[SevenNet-0 (machine-learned potential)] SrPbRu2O6 (space group P4/mmm): shear modulus (Hill average) = 39.31 GPa, Young's modulus (Hill average) = 108.8 GPa, elastic constant C11 = 193.8 GPa, elastic constant C12 = 140.7 GPa, elastic constant C13 = 136.6 GPa, elastic constant C33 = 186.6 GPa
[MACE-MPA-0 (machine-learned potential)] MgZnSe2 (space group Cm): shear modulus (Hill average) = 19.61 GPa, Young's modulus (Hill average) = 51.94 GPa
[GFN1-xTB (tight binding)] face-centered cubic Pd: shear modulus (Hill average) = 12.92 GPa, Young's modulus (Hill average) = 37.67 GPa, elastic constant C11 = 154.9 GPa, elastic constant C12 = 147.0 GPa, elastic constant C44 = 26.92 GPa; vs lab value: shear modulus 44 GPa (fcc), Young's modulus 115 GPa (fcc, 293 K, static), C11 227 GPa (fcc, 300 K), C12 176.1 GPa (fcc), C44 71.7 GPa (at room temperature, on a single crystal)
[SCAN] B1 InN: shear modulus (Hill average) = 112.2 GPa, Young's modulus (Hill average) = 282.9 GPa, elastic constant C11 = 309.1 GPa, elastic constant C12 = 141.1 GPa, elastic constant C44 = 136.2 GPa
[PET-MAD-S 1.6 (machine-learned potential)] TaSi (space group I4_1md): shear modulus (Hill average) = 99.33 GPa, Young's modulus (Hill average) = 248.4 GPa, elastic constant C11 = 264.6 GPa, elastic constant C12 = 164.8 GPa, elastic constant C13 = 103.9 GPa, elastic constant C33 = 235.7 GPa
[PET-OMAD-S (machine-learned potential)] rutile SnO2 (space group P42/mnm): shear modulus (Hill average) = 46.99 GPa, Young's modulus (Hill average) = 129.8 GPa, elastic constant C11 = 186.8 GPa, elastic constant C12 = 185.9 GPa, elastic constant C13 = 136.5 GPa, elastic constant C33 = 387.4 GPa; vs lab value: shear modulus 101 GPa (single crystal, Voigt-Reuss-Hill average of ultrasonic elastic constants), Young's modulus 263 GPa (298 K), C11 261.7 GPa (single crystal), C12 177.2 GPa (cassiterite (rutile structure), 298 K), C13 155.5 GPa (single crystal), C33 449.6 GPa (single crystal)
[PET-OMAD-S (machine-learned potential)] NbMo3 (space group R-3m): shear modulus (Hill average) = 81.04 GPa, Young's modulus (Hill average) = 218.0 GPa, elastic constant C11 = 337.9 GPa, elastic constant C12 = 172.4 GPa, elastic constant C13 = 193.0 GPa, elastic constant C33 = 312.8 GPa
[PET-OMat-S (machine-learned potential)] Mo (space group Im-3m): shear modulus (Hill average) = 110.2 GPa, Young's modulus (Hill average) = 287.7 GPa, elastic constant C11 = 434.9 GPa, elastic constant C12 = 152.2 GPa, elastic constant C44 = 93.22 GPa, Poisson's ratio (Hill average) = 0.305; vs lab value: shear modulus 120 GPa (polycrystal, arc-cast), Young's modulus 317 GPa (bcc, 293 K), C11 463.7 GPa (bcc, 298 K), C12 176 GPa (bcc, single crystal, 298 K), C44 109 GPa (bcc, single crystal), Poisson's ratio 0.293 (bcc, 298 K)
[PET-MAD-S 1.6 (machine-learned potential)] Zn6As3P (space group R-3m): shear modulus (Hill average) = 30.39 GPa, Young's modulus (Hill average) = 79.69 GPa, elastic constant C11 = 112.0 GPa, elastic constant C12 = 48.34 GPa, elastic constant C13 = 48.26 GPa, elastic constant C33 = 119.8 GPa
[SevenNet-0 (machine-learned potential)] ordered Cs0.5Na0.5PbF3 (space group R3): shear modulus (Hill average) = 8.97 GPa, Young's modulus (Hill average) = 24.54 GPa, elastic constant C11 = 43.30 GPa, elastic constant C12 = 27.47 GPa, elastic constant C13 = 25.79 GPa, elastic constant C33 = 35.50 GPa
[PET-OMat-S+D3(BJ) (machine-learned potential)] ordered InTe0.5Se0.25S0.25 (space group P3m1): shear modulus (Hill average) = 12.91 GPa, Young's modulus (Hill average) = 33.51 GPa, elastic constant C11 = 56.37 GPa, elastic constant C12 = 21.26 GPa, elastic constant C13 = 14.42 GPa, elastic constant C33 = 40.71 GPa
[PET-OMAD-S (machine-learned potential)] SnCd4SeTe4 (space group R3m): shear modulus (Hill average) = 22.32 GPa, Young's modulus (Hill average) = 58.69 GPa, Poisson's ratio (Hill average) = 0.315, longitudinal speed of sound in a polycrystal = 3.385 km/s, transverse speed of sound in a polycrystal = 1.760 km/s, elastic Debye temperature = 196.2 K
[EAM (force field)] Fe2Co2PtNi3 (space group P4mm): shear modulus (Hill average) = 57.51 GPa, Young's modulus (Hill average) = 155.2 GPa, elastic constant C11 = 208.9 GPa, elastic constant C12 = 155.7 GPa, elastic constant C13 = 154.6 GPa, elastic constant C33 = 195.6 GPa
[DFT-PBEsol] LiAgIn2S4 (space group I-4), on the lattice of LiAgIn2Se4: shear modulus (Hill average) = 17.07 GPa, Young's modulus (Hill average) = 41.52 GPa, elastic constant C11 = 37.71 GPa, elastic constant C12 = 15.12 GPa, elastic constant C13 = 17.89 GPa
[DFT (LDA)] zinc-blende ZnSe (space group F-43m): shear modulus (Hill average) = 24.92 GPa, Young's modulus (Hill average) = 66.66 GPa, elastic constant C11 = 88.87 GPa, elastic constant C12 = 58.11 GPa, elastic constant C44 = 34.44 GPa; vs lab value: shear modulus 28.9 GPa (polycrystal, ultrasonic pulse-echo overlap), Young's modulus 70.3 GPa (polycrystal, CVD), C11 81 GPa (298 K), C12 50.2 GPa (cubic, single crystal, 298 K), C44 39.2 GPa (zinc blende)
[DFT-PBE] TiGe (space group F-43m), with the lattice vectors of SnGe: shear modulus (Hill average) = 6.28 GPa, Young's modulus (Hill average) = 17.49 GPa, elastic constant C11 = 33.66 GPa, elastic constant C12 = 23.86 GPa, elastic constant C44 = 7.41 GPa
[PET-MAD-S 1.6 (machine-learned potential)] Ti2NbVN4 (space group C2/m): shear modulus (Hill average) = 142.0 GPa, Young's modulus (Hill average) = 362.2 GPa
[PET-MAD-S 1.6 (machine-learned potential)] LiCuH2 (space group P4/mmm): shear modulus (Hill average) = 48.03 GPa, Young's modulus (Hill average) = 120.2 GPa, elastic constant C11 = 151.6 GPa, elastic constant C12 = 40.60 GPa, elastic constant C13 = 55.16 GPa, elastic constant C33 = 122.4 GPa
[PET-OMAD-S (machine-learned potential)] Sn4PbGeSe6 (space group C2/m): shear modulus (Hill average) = 25.77 GPa, Young's modulus (Hill average) = 66.62 GPa, Poisson's ratio (Hill average) = 0.292, longitudinal speed of sound in a polycrystal = 3.655 km/s, transverse speed of sound in a polycrystal = 1.980 km/s, elastic Debye temperature = 222.4 K
[PET-OMat-S (machine-learned potential)] SrCd3O4 (space group Pm-3m): shear modulus (Hill average) = 49.47 GPa, Young's modulus (Hill average) = 128.8 GPa, elastic constant C11 = 175.5 GPa, elastic constant C12 = 74.28 GPa, elastic constant C44 = 48.73 GPa, Poisson's ratio (Hill average) = 0.301
[PET-OMAD-S (machine-learned potential)] ordered Mg0.5Zn0.5O (space group R-3m): shear modulus (Hill average) = 87.15 GPa, Young's modulus (Hill average) = 224.2 GPa, energy relative to the P-4m2 structure = -14.69 meV/atom, Poisson's ratio (Hill average) = 0.286, longitudinal speed of sound in a polycrystal = 7.412 km/s, transverse speed of sound in a polycrystal = 4.056 km/s
[PET-OMat-S (machine-learned potential)] Fe3PtNi2 (space group P4/mmm): shear modulus (Hill average) = 90.87 GPa, Young's modulus (Hill average) = 231.8 GPa, elastic constant C11 = 334.0 GPa, elastic constant C12 = 39.89 GPa, elastic constant C13 = 132.6 GPa, elastic constant C33 = 271.6 GPa
[PET-MAD-S 1.6 (machine-learned potential)] Ga5Sb4As (space group I-4m2): shear modulus (Hill average) = 31.92 GPa, Young's modulus (Hill average) = 79.38 GPa, elastic constant C11 = 99.17 GPa, elastic constant C12 = 18.16 GPa, elastic constant C13 = 37.01 GPa, elastic constant C33 = 81.72 GPa
[MACE-MPA-0+D3(BJ) (machine-learned potential)] AlGaN2 (space group P3m1): shear modulus (Hill average) = 106.8 GPa, Young's modulus (Hill average) = 267.1 GPa, elastic constant C11 = 335.8 GPa, elastic constant C12 = 125.1 GPa, elastic constant C13 = 78.49 GPa, elastic constant C33 = 370.9 GPa